{"formula": "HoZrCo4", "sg": "No. 216", "xc": "r2SCAN", "volume [Å³ per atom]": 14.4}
{"formula": "Gd3ZrO", "sg": "Pm-3m", "xc": "r2SCAN", "volume [Å³ per atom]": 23.6}
{"formula": "Ca2PI", "sg": "No. 166", "expt.": "volume = 29.75 Å³/atom (diffraction)", "xc": "r2SCAN+rVV10", "volume [Å³ per atom]": 29.2}
{"formula": "CuInSnS4", "sg": "No. 74", "xc": "r2SCAN", "volume [Å³ per atom]": 20.8}
{"formula": "Hf6NiAl2", "sg": "No. 189", "xc": "r2SCAN", "volume [Å³ per atom]": 19.5}
{"formula": "Sn2Sb2Se5", "sg": "No. 164", "xc": "r2SCAN+rVV10", "volume [Å³ per atom]": 27.0}
{"formula": "SrLa2O4", "sg": "No. 227", "xc": "HSE06", "volume [Å³ per atom]": 19.5}
{"formula": "CdGa4Sb4S", "sg": "No. 160", "xc": "HSE06+D3", "volume [Å³ per atom]": 27.1}
{"formula": "SrZnNi(PO4)2", "sg": "No. 2", "xc": "r2SCAN+U", "volume [Å³ per atom]": 11.8}
{"formula": "Ba2HgI6", "sg": "P21/c", "xc": "r2SCAN+rVV10", "volume [Å³ per atom]": 40.9}
{"formula": "CdGa6Te10", "sg": "No. 5", "xc": "r2SCAN+rVV10", "volume [Å³ per atom]": 31.5}
{"formula": "zinc-blende BP", "sg": "F-43m", "expt.": "volume = 11.77 Å³/atom (diffraction)", "xc": "HSE06", "volume [Å³ per atom]": 11.6}
{"formula": "Th5GeS4", "sg": "No. 71", "xc": "r2SCAN", "volume [Å³ per atom]": 24.4}
{"formula": "Cu2SiTe3", "sg": "Imm2", "xc": "r2SCAN+rVV10", "volume [Å³ per atom]": 25.6}
{"formula": "K2NiO2", "sg": "I4/mmm", "expt.": "volume = 20.06 Å³/atom (diffraction)", "xc": "r2SCAN+U", "volume [Å³ per atom]": 19.7}
{"formula": "Ag2Au3", "sg": "No. 83", "xc": "r2SCAN+rVV10", "volume [Å³ per atom]": 17.1}
{"formula": "NaTbO2", "sg": "I41/amd", "xc": "rev-vdW-DF2", "volume [Å³ per atom]": 13.8}
{"formula": "Y2Rh3Al9", "sg": "No. 63", "xc": "r2SCAN", "volume [Å³ per atom]": 16.6}
{"formula": "AlSiP3", "sg": "No. 62", "expt.": "volume = 17.61 Å³/atom (diffraction)", "xc": "r2SCAN", "volume [Å³ per atom]": 17.8}
{"formula": "MgPt5Sb", "sg": "P4/mmm", "xc": "r2SCAN", "volume [Å³ per atom]": 16.9}
{"formula": "Ba2CuSi", "sg": "No. 160", "xc": "r2SCAN", "volume [Å³ per atom]": 37.3}
{"formula": "ordered In0.5Al0.5Bi", "sg": "No. 122", "xc": "PBEsol", "volume [Å³ per atom]": 34.8}
{"formula": "Ru2Pt", "sg": "No. 194", "xc": "r2SCAN+rVV10", "volume [Å³ per atom]": 14.0}
{"formula": "Sr16MgGe14ReO48", "sg": "No. 225", "xc": "r2SCANh", "volume [Å³ per atom]": 11.1}